Calculated properties

Within PBE+D3(BJ), ordered HfS0.5Se1.5 (P3m1, #156) (under biaxial strain of -1% in the (0001) plane) is found to have an out-of-plane strain normal to (0001) of 0.377 %. zinc-blende BN (under biaxial strain of +2% in the (001) plane, other dimensions fixed) was studied in GW (G0W0@PBE), where its calculated E_gap equals 5.62 eV. As measured, unstrained BN (cubic, F-43m) has a band gap of 6.4 eV. Within DFT-PBEsol, NiBi2SiO6 (R3, #146) is found to have a calculated E_gap of 1.09 eV. TiO2 (Fd-3m, #227) (under biaxial strain of +2.4% in the (001) plane) was studied in PBE0, where its calculated minimum direct energy gap equals 5.585 eV. Experimentally, unstrained TiO2 (anatase, I41/amd) has a smallest direct gap of 3.5 eV. In3Cu5O4 (C2) (+0.75% biaxial strain in the (100) plane) was studied in DFT-PBE, where its strain energy equals 0.052 meV per atom and its ⟨σ∥⟩ (tension positive) equals 0.226 GPa. Ga4N2PAs (Pm, #6) was studied in PBEsol+D3(BJ), where its calculated E_gap equals 0.00 eV. TiTaO4 (Pnc2, #30) was studied in DFT-PBEsol, where its density of states within about 0.4 eV of the Fermi energy equals 0.509 states/eV per atom, its spin polarisation of the electronic states near the Fermi level equals 60.46 % and its max. atomic spin moment ms equals 0.486 μB. CeAgCuGe2 (I-4m2, #119) (under biaxial strain of +1% in the (001) plane, other dimensions fixed) was studied in DFT-PBEsol, where its max. atomic spin moment ms equals 0.739 μB. Within DFT-r2SCAN, Ga3As2Sb (I-4m2) is found to have a ρ of 5.384 g/cm^3, an average nearest-neighbor distance of 2.503 Å, a lattice parameter a of 4.125 Å, a c-axis lattice parameter of 17.43 Å and an average distance from the Ga site to its 4 nearest neighbors of 2.524 Å. Within DFT-r2SCAN, SiZr2GeO8 (Pmm2, #25) (at a pressure of 2 GPa) is found to have a calculated minimum direct energy gap of 2.227 eV. BeTeO4 (I-4, #82) was studied in DFT-r2SCAN, where its ε(0) equals 5.2. InGaMgO4 (R3m, #160) (under biaxial strain of -1.5% in the (0001) plane) was studied in PET-OMat-S (machine-learned potential), where its strain energy equals 4.458 meV per atom and its ⟨σ∥⟩ (tension positive) equals -4.034 GPa. Within PET-OMat-S+D3(BJ) (machine-learned potential), ordered Hf0.5Zr0.5S2 (P-1, #2) (C2/m-type order, 33% pairs of dissimilar atoms) is found to have a volume per atom of 21.7 A^3/atom. Within SevenNet-0 (machine-learned potential), NbIrCoAl (P4mm, #99) (remark: without LO-TO splitting) is found to have an ω_max(Γ) of 324 1/cm. Ga5AlP6 (P3m1) was studied in DFT (LDA), where its harmonic mean of the directional hole effective masses equals 0.248 m_0. Hg4SeTe2S (Aem2, #39) was studied in DFT-PBEsol, where its formation energy per atom equals -0.14 eV/atom. LiBiO3 (R-3c, #167) was studied in MACE-MPA-0 (machine-learned potential), where its C44 equals 55.79 GPa. Within DFT-PBE, NbCo (Pm-3m, #221) is found to have a net magnetic moment μ of 0.88 μB per atom. Within DFT-r2SCAN, ThPb (Pm-3m, #221) (remark: doubtful) is found to have a Fermi velocity averaged over the Fermi surface of 3.328 10⁵ m/s. stishovite (SiO2) (P42/mnm, #136) was studied in DFT-PBEsol, where its calculated minimum direct energy gap equals 5.318 eV. Experiment gives SiO2 (P42/mnm) an optical gap of 8.75 eV (single crystal, 290 K, optical absorption threshold). Within DFT-PBE, TiFe3B4 (Cmcm, #63) is found to have a volume per atom of 8.6 A^3/atom. BaCa2Bi2 (P-3m1, #164) was studied in DFT-PBE, where its calculated E_gap equals 1.07 eV. ordered Hf0.5Ti0.5O2 (I-4m2, #119) (under biaxial strain of -1% in the (100) plane) was studied in SevenNet-0 (machine-learned potential), where its strain energy equals 2.529 meV per atom and its ⟨σ∥⟩ (tension positive) equals -3.110 GPa. Within DFT (LDA), CsN2 (I4/mmm) (remark: without LO-TO splitting) is found to have an ω_max(Γ) of 1952 1/cm.